First-principles data

| formula | symmetry | case | method | remark | result | measured |
|---|---|---|---|---|---|---|
| beta-magnesium silicide | - | P_{Si} defect, 1-in-8 replacement | r2SCAN | - | unit-cell parameter a 6.307 Å; average distance from the dopant site to its 8 nearest neighbors 2.777 Å; change in average atomic volume -1.000 % | - |
| H-phase Ti2AlN | - | O_{N} defect, 1-in-8 replacement | PBEsol | - | unit-cell parameter a 2.959 Å; unit-cell parameter c 13.55 Å; average distance from the dopant site to its 6 nearest neighbors 2.087 Å; change in average atomic volume -0.158 % | - |
| trigonal Ge7Si5 | P3m1 | B_{Si} defect (site 2 of 5), 1-in-15 replacement | PBE | - | unit-cell parameter a 3.957 Å; unit-cell parameter c 19.33 Å; average distance from the dopant site to its 4 nearest neighbors 2.156 Å; change in average atomic volume -2.399 % | - |
| tetragonal sodium zinc antimonide | P4/nmm | Au_{Zn} defect, 1-in-8 replacement | r2SCAN | - | unit-cell parameter a 4.391 Å; unit-cell parameter c 7.488 Å; average distance from the dopant site to its 4 nearest neighbors 2.837 Å; change in average atomic volume -0.515 % | - |
| W2Re | Fmmm | - | LDA | - | unit-cell parameter a 3.108 Å; unit-cell parameter b 4.413 Å; unit-cell parameter c 13.19 Å; crystal density 20.33 g/cc; mean NN distance 2.682 Å; minimum nearest-neighbour distance 2.682 Å | - |
| tetragonal Ba122 | I4/mmm | - | PBE | doubtful | unit-cell parameter a 3.972 Å; unit-cell parameter c 12.65 Å | a = 3.957, c = 12.969 Å (tetragonal ThCr2Si2-type, 175 K, neutron powder diffraction) |
| monoclinic Al4P2AsSb | Pm | Si_{P} defect (site 2 of 2), dopant: Si, 8.33% | PBE | - | unit-cell parameter a 7.054 Å; unit-cell parameter b 4.027 Å; unit-cell parameter c 7.093 Å; average distance from the dopant site to its 4 nearest neighbors 2.440 Å; change in average atomic volume 0.294 % | - |
| AlBN2 | P3m1 | - | PBEsol | - | unit-cell parameter a 2.851 Å; unit-cell parameter c 4.665 Å; crystal density 3.327 g/cc; mean NN distance 1.641 Å; minimum nearest-neighbour distance 1.518 Å | - |
| CaGa2 | - | film with its surfaces parallel to the (10-10) planes, roughly 8 angstroms thick | PBEsol | - | unit-cell parameter a 4.430 Å; unit-cell parameter b 7.206 Å; mean NN distance 2.812 Å; thickness t measured between outermost atomic centres 6.633 Å | - |
| trigonal GaAlSb2 | P3m1 | - | PBEsol | - | unit-cell parameter a 4.328 Å; unit-cell parameter c 21.40 Å | - |
| α-tantalum | - | Zr_{Ta} defect, 1-in-32 replacement | PBEsol | - | unit-cell parameter a 3.286 Å; average distance from the dopant site to its 8 nearest neighbors 2.888 Å; change in average atomic volume 0.581 % | - |
| Ga2AlNAs2 | I-4m2 | Ge substituting for Ga, 1 in 10 | PBEsol | - | unit-cell parameter a 3.753 Å; unit-cell parameter c 15.77 Å; average distance from the dopant site to its 2 nearest neighbors 2.073 Å; change in average atomic volume 0.583 % | - |
| LaAc3 | - | film with its surfaces parallel to the (111) planes, roughly 9 angstroms thick | PBEsol | - | unit-cell parameter a 7.686 Å; mean NN distance 3.731 Å; thickness t measured between outermost atomic centres 6.143 Å | - |
| monoclinic Y2TaNbO8 | P2 | - | PBEsol | - | unit-cell parameter a 5.098 Å; unit-cell parameter b 5.404 Å; unit-cell parameter c 5.282 Å | - |
| In5GaN6 | P31m | Sn substituting for In (site 2 of 2), 1 in 15 | r2SCAN | - | unit-cell parameter a 6.048 Å; unit-cell parameter c 5.652 Å; average distance from the dopant site to its 4 nearest neighbors 2.114 Å; change in average atomic volume 0.451 % | - |
| monoclinic NiAl5 | C2/m | - | PBE | - | unit-cell parameter a 14.13 Å; unit-cell parameter b 2.850 Å; unit-cell parameter c 4.735 Å; crystal density 3.573 g/cc; mean NN distance 2.665 Å; angle β between the conventional lattice vectors a and c 109.3 degrees | - |
| TiO2-II | Pbcn | Ga substituting for Ti, 12.5% Ga | r2SCAN | - | unit-cell parameter a 4.532 Å; unit-cell parameter b 5.527 Å; unit-cell parameter c 4.908 Å; average distance from the dopant site to its 6 nearest neighbors 1.985 Å; change in average atomic volume 0.228 % | - |
| tetragonal Mn2CoNi | P4/mmm | - | PBEsol | - | unit-cell parameter a 2.853 Å; unit-cell parameter c 5.656 Å; crystal density 8.205 g/cc; mean NN distance 2.457 Å; minimum nearest-neighbour distance 2.450 Å | - |
| rhombohedral Ag2TaSbO6 | R-3 | - | PBE | - | unit-cell parameter a 5.557 Å; unit-cell parameter c 13.84 Å; crystal density 8.271 g/cc; mean NN distance 2.089 Å; mean separation ⟨d⟩ between silver and its 3 closest neighbors 2.408 Å | - |
| tetragonal CoCuAl | I4mm | - | PBEsol | - | unit-cell parameter a 2.833 Å; unit-cell parameter c 8.608 Å; crystal density 7.183 g/cc; mean NN distance 2.429 Å; minimum nearest-neighbour distance 2.405 Å | - |
| tetragonal La2Sb | I4/mmm | As_{Sb} defect, 1-in-10 replacement | LDA | - | unit-cell parameter a 4.502 Å; unit-cell parameter c 17.86 Å; average distance from the dopant site to its 9 nearest neighbors 3.211 Å; change in average atomic volume -1.260 % | - |
| tetragonal zirconium titanate | I-4m2 | - | PBE | - | unit-cell parameter a 3.915 Å; unit-cell parameter c 10.23 Å; crystal density 4.301 g/cc; mean NN distance 1.999 Å; minimum nearest-neighbour distance 1.988 Å | ZrTiO4 (orthorhombic, Pbcn): density = 5.15 g/cm³ (theoretical density from unit cell) |
| In2Ga3AlN6 | P1 | - | PBEsol | - | unit-cell parameter a 3.273 Å; unit-cell parameter b 5.281 Å; unit-cell parameter c 8.791 Å | - |
| monoclinic Mg8S6SeTe | Cm | Al_{Mg} defect (site 6 of 8), dopant: Al, 12.5% | PBEsol | - | unit-cell parameter a 26.92 Å; unit-cell parameter b 4.247 Å; unit-cell parameter c 6.949 Å; average distance from the dopant site to its 4 nearest neighbors 2.362 Å; change in average atomic volume -1.095 % | - |
| hexagonal MoIr | P-6m2 | - | PBEsol | - | unit-cell parameter a 2.751 Å; unit-cell parameter c 4.441 Å | - |
| rhombohedral CdZnGe2O6 | R3 | - | PBE | - | unit-cell parameter a 5.125 Å; unit-cell parameter c 14.65 Å | - |
| monoclinic HfSi2N4 | Cc | - | PBE | - | unit-cell parameter a 6.270 Å; unit-cell parameter b 9.691 Å; unit-cell parameter c 5.725 Å; angle β between the conventional lattice vectors a and c 118.6 degrees | - |
| monoclinic Ge3Si11 | Cm | B_{Si} defect (site 2 of 11), 1-in-22 replacement | PBEsol | - | unit-cell parameter a 27.32 Å; unit-cell parameter b 3.829 Å; unit-cell parameter c 5.424 Å; average distance from the dopant site to its 4 nearest neighbors 2.062 Å; change in average atomic volume -3.347 % | - |
| monoclinic LiSrSbS3 | P21/c | Cd_{Li} defect, 1-in-4 replacement | PBE | - | unit-cell parameter a 5.991 Å; unit-cell parameter b 12.35 Å; unit-cell parameter c 8.061 Å; average distance from the dopant site to its 4 nearest neighbors 2.661 Å; change in average atomic volume -0.634 % | - |
| cubic Sc2MgO4 | Fd-3m | - | PBEsol | - | unit-cell parameter a 8.730 Å | - |
| AlB2N3 | Cc | - | r2SCAN | - | unit-cell parameter a 4.604 Å; unit-cell parameter b 8.000 Å; unit-cell parameter c 5.982 Å; crystal density 2.811 g/cc; mean NN distance 1.514 Å; angle β between the conventional lattice vectors a and c 103.6 degrees | - |
| trigonal HgCd3S3Se | P3m1 | - | r2SCAN | - | unit-cell parameter a 4.220 Å; unit-cell parameter c 13.74 Å | - |